HSE06 hybrid DFT gives AsTe (Fm-3m) (+2.4% [001]/[110] shear strain) a theoretical energy gap of 0.00 eV.

DFT (PBEsol) predicts that LaAuZn2Si (Imm2) (+2.4% uniaxial strain along [100], other dimensions held) has a theoretical energy gap of 0.00 eV.

HSE06 hybrid DFT gives N-niobia (C2/m) (under biaxial strain of +2% in the (001) plane, other dimensions fixed) a theoretical energy gap of 3.11 eV. In the lab, unstrained Nb2O5 (Pbam) shows a band gap of 3.35 eV (powder, diffuse reflectance).

HSE06 hybrid DFT gives TaMoSi3C5 (R3m) a theoretical energy gap of 0.00 eV.

r²SCANh predicts that Cd4MgSe5 (I-4) has a theoretical energy gap of 1.97 eV.

AM05 gives Fe4Cd3Ge (P4/mmm) a theoretical energy gap of 0.00 eV.

BLYP gives In4GaSb2As3 (Cm) ((100) plane strained biaxially by +0.5%) a theoretical energy gap of 0.00 eV.

rev-vdW-DF2 predicts that W2V2S5Te3 (Pm) ((100) plane strained biaxially by -0.75%) has a theoretical energy gap of 0.00 eV.